## Cr$_{4}$AuGeC$_{2}$ (space group P-6m2, #187)
vdW-DF2 results
DOS near E$_{F}$ (about ±0.2 eV): 0.948 states/eV per atom

## GaAl7As8 (space group Amm2), Cd substituting for Al (site 4 of 4), 1 in 21
r2SCAN+D3(BJ)+SOC results
remark: doubtful: it includes the strain energy of another functional's geometry
energy of substitution: 1.70 eV

## YSc$_{2}$InN$_{4}$ (space group C2/m, #12), Zr substituting for Sc (site 2 of 3), sublattice concentration 1/12
DFT-HSE06 results
calculated max. energy gap near E$_{F}$: 1.782 eV
calculated occupied-unoccupied gap: 0.000 eV

## IrRh4 (space group I4/m), (110) surface, 12.7 Å film
r2SCAN+D3(BJ)-ATM results
DOS near E$_{F}$ (about ±0.2 eV): 1.366 states/eV per atom

## Hf$_{2}$TiInN (space group P4/mmm, #123)
DFT-r2SCAN results
lattice constant a: 4.527 Å
c: 4.055 Å

## CdZn$_{3}$S$_{2}$Se$_{2}$ (space group R3m, #160), neutral Se vacancy (next to 1 Cd and 3 Zn), periodic cell with 32 atoms
WC results
calculated max. energy gap near E$_{F}$: 1.134 eV
calculated occupied-unoccupied gap: 1.134 eV

## Ni$_{3}$Se$_{4}$O$_{10}$Cl$_{2}$ (space group C2/m, #12), Ga substituting for Se, sublattice concentration 1/8
DFT-HSE06 results
remark: not the ground state
calculated max. energy gap near E$_{F}$: 1.459 eV
calculated occupied-unoccupied gap: 1.087 eV
M$_{tot}$ per cell: 11 μB
maximum atom-resolved spin moment: 1.746 μB

## Gd2S3-type Sc$_{2}$O$_{3}$
MACE-MPA-0 (machine-learned potential) results
volume per atom: 10.7 Å3/atom
experiment: Sc2O3 (Ia-3): volume = 11.92 Å³/atom (diffraction)

## CsC$_{2}$N$_{5}$ (001) (space group C2/c, #15), film thickness 15.0 Å
optB88-vdW results
electron affinity: 2.41 eV

## FeCo2Ga (space group Fm-3m), Sb substituting for Co, 1 in 16
DFT-r2SCAN results
DOS near E$_{F}$ (about ±0.4 eV): 0.369 states/eV per atom
spin polarization around the Fermi energy: -12.13 %
M$_{tot}$ per cell: 42.85 μB
maximum atom-resolved spin moment: 3.054 μB

## Fr$_{5}$Br$_{2}$I$_{3}$ (110) (space group C2/m, #12), film thickness 20.3 Å
HSE12 results
electron affinity: 1.47 eV

## B4 MgS
DFT-HSE06 results
calculated bandgap: 4.54 eV

## Zn$_{7}$SSe$_{6}$ (space group Imm2, #44), neutral Se vacancy (site 3 of 3), 28-atom supercell, referenced to the pure elements
DFT-HSE06 results
ΔE$_{f}$: 3.90 eV

## Sc$_{2}$ZnSnN$_{4}$ (space group Pm, #6), neutral Sn vacancy, periodic cell with 32 atoms
DFT-HSE06 results
remark: doubtful
calculated max. energy gap near E$_{F}$: 0.771 eV
M$_{tot}$ per cell: 2 μB

## Mg$_{4}$Ag$_{3}$Ga (space group P4/mmm, #123)
DFT-r2SCAN results
lattice constant a: 3.335 Å
c: 13.06 Å
ρ$_{calc}$: 5.611 g/cm3
⟨d$_{NN}$⟩: 2.865 Å
avg. distance from Ga to its 8 NNs: 2.881 Å

## Mg2RhAl4Ge2 (space group C2/m), Sn substituting for Al, 1 in 16
BLYP results
DOS near E$_{F}$ (about ±0.4 eV): 0.273 states/eV per atom

## PdNb$_{2}$Se$_{3}$S$_{3}$ (space group Cm, #8)
DFT-r2SCAN results
remark: doubtful: it includes the strain energy of another functional's geometry
formation energy from the elements: -0.90 eV/atom

## CrRh2Co (space group I4/mmm), (100) surface, 7.4 Å film
HSE12s results
remark: doubtful: it includes the strain energy of another functional's geometry
E$_{surf}$: 1.91 J/m^2

## Sr2Rh2GeSi (space group P4mm), neutral Rh vacancy, 24-atom cell
r2SCAN+rVV10 results
DOS near E$_{F}$ (about ±0.4 eV): 0.556 states/eV per atom

## Zr3RhCo2Ga3, (10-10) film, about 12 Å thick (on the ordered crystal's own axes), with Ni for the outermost Co
DFT-r2SCAN results
work function Φ: 4.04 eV

## CaSc4Pd5 (space group P4/mmm), (110) surface, 4.7 Å film
DFT-HSE06 results
work function Φ: 3.17 eV

## CuHg$_{3}$Co$_{4}$S$_{8}$ (space group R-3m, #166)
DFT-HSE06 results
calculated bandgap: 0.00 eV

## Ba$_{3}$Hf$_{2}$VO$_{9}$ (space group P-3m1, #164), neutral vanadium-on-Hf antisite, periodic cell with 30 atoms
DFT-PBEsol results
remark: doubtful
DOS near E$_{F}$ (about ±0.4 eV): 0.250 states/eV per atom

## NiCo$_{3}$Al$_{2}$ (space group P4/mmm, #123)
optB86b-vdW results
net magnetic moment μ: 0.36 Bohr magnetons per atom